Computed values

compound, symmetry, system, functional, remark, result, measured
ULa6O12, R-3, -, DFT (r2SCAN), -, E_f -3.73 eV per atom, -
GaRhYbGe, Pnma, -, DFT (r2SCAN), -, net magnetization 0.00 μB per atom, -
BaSi2O2N2, Pbcn, -, an estimate of Ce³⁺'s light (r²SCAN+U ΔSCF and a learned potential's force constants), -, estimated Stokes shift of the Ce³⁺ emission 0.16 eV; predicted full width at half maximum of each of the two Ce³⁺ emission sub-bands at 300 K 163 meV, -
SnHgAgLiS4, I-4, -, hybrid DFT (HSE06), -, theoretical band gap 1.89 eV, -
WB2S4, P-6, (0001) surface plane, r²SCAN+rVV10, -, surface formation energy 0.14 J/m2, -
LiMgCd3InO6, Fdd2, -, DFT (r2SCAN), -, E_f -1.74 eV per atom, -
FeMn4Ge3, P-31m, -, DFT (r2SCAN), -, atomic volume 13.9 A^3/atom, -
ZnLi4TeO6, C2/c, (132) surface plane, DFT (r2SCAN), -, surface formation energy 1.01 J/m2, -
Ca2YMoO5N, Cmc21, (110) surface, DFT (r2SCAN), -, valence band maximum below the vacuum level 5.54 eV, -
ScRbO2, I-42d, (100) surface plane, DFT (r2SCAN), -, surface formation energy 1.08 J/m2, -
HfSc, P-6m2, -, DFT (r2SCAN), -, E_f 0.04 eV per atom, -
CdPd3Fe, Cmmm, -, DFT (r2SCAN), the magnetic order is undecided, net magnetization 0.77 μB per atom, -
CaCdS2O8, I-4m2, -, DFT (r2SCAN), -, net magnetization 0.00 μB per atom, -
Sc4N3Br, P63/mmc, -, r²SCAN+rVV10, -, atomic volume 13.5 A^3/atom, -
LiAl2TaW2N6, Cmc21, -, DFT (r2SCAN), -, r2SCAN electronic dielectric constant 10.61, -
Ti7Sr8GeO24, Pm-3m, -, DFT (r2SCAN), -, net magnetization 0.00 μB per atom, -
InSbO4, I41md, -, DFT (r2SCAN), -, density 6.78 g/cm³; energy relative to competing phases 39 meV/atom; cohesive energy per atom 4.40 eV per atom, "InSbO4 (tetragonal, P42/mnm): density 6.89 g/cm³ (calculated from lattice parameters)"
Ni4ErP2, P42/mnm, -, DFT (r2SCAN), 4f moments left out, net magnetization 0.00 μB per atom, -
Ti8C2N5, P41212, (100) surface plane, DFT (r2SCAN), -, workfunction 3.12 eV, -
Sn3Ta7O20, C2/c, -, DFT (r2SCAN), -, density 8.21 g/cm³; energy relative to competing phases 67 meV/atom; cohesive energy per atom 6.79 eV per atom; electronic DOS g(E_F) 0.17 per eV per atom, -
Sn6Zr5Se16, Cm, -, rev-vdW-DF2, -, theoretical band gap 0.00 eV, -
Be2RuTa, Fm-3m, -, DFT (r2SCAN), -, E_f -0.15 eV per atom, -
CrVO4-type InPO4, Cmcm, -, hybrid DFT (HSE06), -, theoretical minimum direct band gap 4.84 eV; theoretical E_g (with SOC) 4.54 eV, band gap 3.8 eV
VCo2Cu, Fm-3m, -, DFT (r2SCAN), -, theoretical band gap 0.00 eV, -